{"formula": "V₄O₉", "sg": "Pnma", "xc": "LDA", "net moment [μB/atom]": 0.13}
{"formula": "L10 NiFe", "sg": "P4/mmm", "xc": "HSE06", "net moment [μB/atom]": 1.84, "observed": "Fe0.5Ni0.5 (alloy, Fm-3m): saturation moment per atom = 1.69 μB (experimental value quoted from Swartzendruber et al.)"}
{"formula": "PbNi₂Co", "sg": "P4/mmm", "xc": "optB88-vdW+SOC", "net moment [μB/atom]": 0.28}
{"formula": "Ni₂UGe₂", "sg": "I4/mmm", "case": "+3% biaxial strain in the (100) plane", "xc": "SCAN+rVV10", "net moment [μB/atom]": 0.00}
{"formula": "CrPt3", "sg": "I4/mmm", "case": "spins up-up-down-down", "xc": "LDA", "net moment [μB/atom]": 0.00, "observed": "Cr0.25Pt0.75 (Pm-3m): saturation moment per atom = 0.63 μB (spontaneous magnetization)"}
{"formula": "Heusler Co₂FeGe", "sg": "Fm-3m", "case": "-1% biaxial strain in the (110) plane", "xc": "r2SCAN", "net moment [μB/atom]": 1.50, "observed": "unstrained Co2FeGe (Fm-3m): saturation moment per atom = 1.39 μB (at 4.2 or 5 K)"}
{"formula": "CuMoF6", "sg": "P63/mmc", "xc": "TM", "net moment [μB/atom]": 0.12}
{"formula": "Co2Cu4Al", "sg": "C2/m", "case": "-3% biaxial strain in the (001) plane", "xc": "PBEsol", "net moment [μB/atom]": 0.00}
{"formula": "SnMnTl₄F₁₂", "sg": "R-3m", "case": "+1% biaxial strain in the (0001) plane", "xc": "r2SCAN", "net moment [μB/atom]": 0.17}
{"formula": "AgNiCo₈", "sg": "P3m1", "case": "+3% biaxial strain in the (11-20) plane, other dimensions held", "xc": "r2SCAN", "net moment [μB/atom]": 1.49}
{"formula": "Cu₄Pt₃Co", "sg": "C2/m", "xc": "HSE06", "net moment [μB/atom]": 0.31}
{"formula": "MnMgSi", "sg": "P4/nmm", "case": "-1.2% uniaxial strain along [001]", "xc": "HSE06", "net moment [μB/atom]": 1.08}
{"formula": "Co₂La₃N₆", "sg": "I4/mmm", "xc": "PBEsol+SOC", "net moment [μB/atom]": 0.20}
{"formula": "Au₂MnCd", "sg": "Fm-3m", "xc": "PBEsol", "net moment [μB/atom]": 1.03}
{"formula": "CoFeTi₂Sb₂", "sg": "R3m", "xc": "BEEF-vdW", "net moment [μB/atom]": 0.15}
{"formula": "Co4Pt5Cu", "sg": "P4/mmm", "case": "+3% biaxial strain in the (001) plane", "xc": "HSE06", "net moment [μB/atom]": 1.03}
{"formula": "Pb2FeTaO6", "sg": "Pmm2", "xc": "PBEsol", "remark": "not the ground state", "net moment [μB/atom]": 0.38}
{"formula": "V₃CuO₈", "sg": "C2/m", "case": "-1% biaxial strain in the (010) plane", "xc": "PBEsol", "remark": "doubtful: the result may have an error that comes from the set-up or the analysis", "net moment [μB/atom]": 0.00}
{"formula": "Co₂CrGe", "sg": "P4/mmm", "case": "at 4 GPa", "xc": "r2SCAN", "net moment [μB/atom]": 1.00}
{"formula": "Mn6PtPd", "sg": "Fm-3m", "xc": "AM05", "net moment [μB/atom]": 0.29}
{"formula": "Co₄FeNi₅", "sg": "P4/mmm", "case": "on the lattice of Mn5FeCo4", "xc": "SOGGA", "net moment [μB/atom]": 1.29}
{"formula": "RuAgNaCl₆", "sg": "P312", "xc": "HSE06", "net moment [μB/atom]": 0.22}
{"formula": "paramelaconite (Cu₄O₃)", "case": "-1.5% uniaxial strain along [100]", "xc": "HSE06", "net moment [μB/atom]": 0.29}
{"formula": "RuLa₂LiO₆", "sg": "P2₁/c", "case": "+2% uniaxial strain along [100]", "xc": "AM05", "net moment [μB/atom]": 0.30}
{"formula": "Ba2LaIrO6", "sg": "C2/m", "xc": "PBEsol", "net moment [μB/atom]": 0.20}
{"formula": "Al₂Co₃Mn", "sg": "P-3m1", "case": "+1.5% uniaxial strain along [0001]", "xc": "AM05", "net moment [μB/atom]": 0.68}
{"formula": "NiMn", "sg": "P4/mmm", "xc": "MVS", "net moment [μB/atom]": 0.00}
{"formula": "Ni₃Co₄Ag", "sg": "P3m1", "xc": "BEEF-vdW", "net moment [μB/atom]": 1.06}
{"formula": "Hf4Ru3Co", "sg": "Pmmm", "case": "-1% biaxial strain in the (001) plane", "xc": "PBEsol", "net moment [μB/atom]": 0.08}
{"formula": "Ni₂Pt₂Co₃Mo", "sg": "P-4m2", "case": "at 4 GPa", "xc": "HSE06", "net moment [μB/atom]": 0.81}
{"formula": "CrPdO₄", "sg": "Cmmm", "case": "spins parallel", "xc": "PBEsol", "net moment [μB/atom]": 0.24}
{"formula": "Pt₄Co", "sg": "R-3m", "case": "spins parallel", "xc": "PBEsol", "net moment [μB/atom]": 0.53}